Crystal & Space group & Case & Theory & Remark & Result & experimental value \\
\hline
CoCu$_{3}$ & Pmmm & - & DFT (r2SCAN) & - & volume 11 Å³ per atom & - \\
BaSr2ZrSn2O9 & P3m1 & - & rigid-ion Morse (force field) & without LO-TO splitting & top optical phonon 884 cm⁻¹ & - \\
cotunnite-type lead bromide & - & - & DFT (PBEsol) & - & volume 30 Å³ per atom & volume 30.34 Å³/atom (diffraction) \\
Ag3SeF2 & Immm & - & MS-PBEl & - & density of states within about 0.2 eV of the Fermi level 0.243 states/eV per atom & - \\
Cu2HgTiS4 & I-42m & - & hybrid DFT (HSE06) & - & calculated band gap 1.3 eV & - \\
NiSbAs & Pmn2$_{1}$ & - & DFT (r2SCAN) & without LO-TO splitting & top optical phonon 263 cm⁻¹ & - \\
Al$_{3}$CoNiPt & P4mm & - & hybrid DFT (HSE06) & - & energy of formation -0.7 eV per atom & - \\
TiZrSi & I4/mmm & (001)-plane biaxial strain: +1.2% & DFT (PBEsol) & - & lowest optical phonon at the zone centre (negative if imaginary) 135.8 cm⁻¹ & - \\
chalcopyrite CuBS$_{2}$ & - & - & r²SCAN+D3(BJ)-ATM & without LO-TO splitting & top optical phonon 661 cm⁻¹ & - \\
ZnCuPt & I4mm & - & DFT (LDA) & - & density of states within about 0.2 eV of the Fermi level 0.245 states/eV per atom; mean Fermi velocity 8.923 10⁵ m/s & - \\
InAl3Sb2As2 & Cm & -1.6% biaxial strain in the (010) plane & DFT (PBEsol) & - & lowest optical phonon at the zone centre (negative if imaginary) 32.33 cm⁻¹ & - \\
InAl4P2As3 & R3m & - & DFT (PBEsol) & - & transverse speed of sound in a polycrystal 3.219 km/s; elastic Debye temperature 376.4 K & - \\
MoCo4Al3 & P4/mmm & - & PBEsol+SOC & - & density of states within about 0.2 eV of the Fermi level 0.472 states/eV per atom; largest spin moment on one atom 0.750 μB; largest orbital moment on one atom, in size 0.021 μB & - \\
monoclinic copper germanium sulfide & Cc & (001)-plane biaxial strain: -0.75% & PBEsol+D3 & - & calculated smallest direct gap 0.189 eV & unstrained Cu2GeS3 (Cc): band gap 1.65 eV (powder, 295 K, quantum-efficiency edge) \\
orthorhombic Zn3SSeTe & No. 44 & - & TPSSh & - & calculated band gap 1.8 eV & - \\
Cu5In & C2/m & - & DFT (r2SCAN) & - & lattice constant a 4.557 Å; lattice constant b 8.027 Å; lattice constant c 4.513 Å; density 9.164 g/cm³; mean distance to the nearest neighbour 2.575 Å; β of the conventional cell 108.3 ° & - \\